DFT results

SevenNet-l3i5 (machine-learned potential) run on InGaAlAs3 (P3m1) finished: compression modulus = 57 GPa
MACE-MPA-0 (machine-learned potential) run on C2 Hf1 Nb1 (R-3m, rhombohedral) finished: cell volume per atom = 11.9 Å3/atom
MACE-MPA-0 (machine-learned potential) run on Al2 Bi1 Ni6 Sb1 (Pmm2, orthorhombic) finished: enthalpy of formation = -0.12 eV atom⁻¹
PBE run on O6 Pb2 Sn1 Ti1 (R3m, rhombohedral), +0.8% uniaxial strain along [0001] finished: a = 5.728 Å, lattice parameter c = 14.30 Å, mass density = 8.299 g/cm³, average nearest-neighbor distance = 2.081 Å, shortest Sn–neighbor distance in the first coordination shell = 2.034 Å, d_max from Sn to its first coordination shell = 2.148 Å
PBE run on CuCdS2 (P-4m2) finished: DOS near EF (about ±0.2 eV) = 0.802 states/eV per atom, mean Fermi velocity ⟨vF⟩ = 2.908 10⁵ m/s
PW91 run on 2H-CuAlO2 (P63/mmc) finished: relative total energy (R3m phase taken as zero) = -446.6 meV/atom
PET-OMat-S (machine-learned potential) run on N1 Nb1 V1 (P3m1, trigonal) finished: enthalpy of formation = -0.83 eV atom⁻¹
PET-MAD-S 1.6 (machine-learned potential) run on Pb1 Th1 (I4₁/amd, tetragonal) finished: cell volume per atom = 30.4 Å3/atom [lab value: volume 29.15 Å³/atom (diffraction)]
PBE run on Sc3In2N5 (C2/m), -0.5% uniaxial strain along [001] (remark: doubtful: the differences between the cells may be largely numerical noise or rounding) finished: CBM effective mass = 0.53 mₑ
r²SCAN run on Hf2 Se6 Ti1, two-dimensional structure, -1% uniaxial strain along a shortest lattice vector finished: E_strained − E_unstrained = 1.022 meV/atom, uniaxial stress (tension positive) = -0.755 N/m
PBEsol run on Cl2 Mn1, two-dimensional structure, on the lattice of CoCl2 finished: maximum spin magnetic moment on a single atom = 4.265 μB
PBEsol run on Ba1 O9 Sr2 Ti3 (P-3m1, trigonal), +1% biaxial strain in the (0001) plane, other dimensions held (remark: doubtful: the result may have an error that comes from the set-up or the analysis) finished: CBM effective mass = 0.56 mₑ
GFN1-xTB (tight binding) run on hcp Ag (P6₃/mmc, hexagonal), -2.4% biaxial strain in the (0001) plane finished: cell volume per atom = 18.6 Å3/atom [lab value: unstrained Ag (P63/mmc): volume 17.81 Å³/atom (diffraction)]
MACE-MPA-0+D3(BJ) (machine-learned potential) run on MgZnO2 (P3m1), P3m1 order with 38% unlike pairs finished: cell volume per atom = 12.0 Å3/atom
HSE06@PBE run on Ba1 Ca1 Hf2 O6 (Pm, monoclinic), +1.5% uniaxial strain along [010] finished: computed band gap = 5.27 eV
PET-OMat-S (machine-learned potential) run on HfZrSe4 (Pc), -2% biaxial strain in the (010) plane finished: cell volume per atom = 22.8 Å3/atom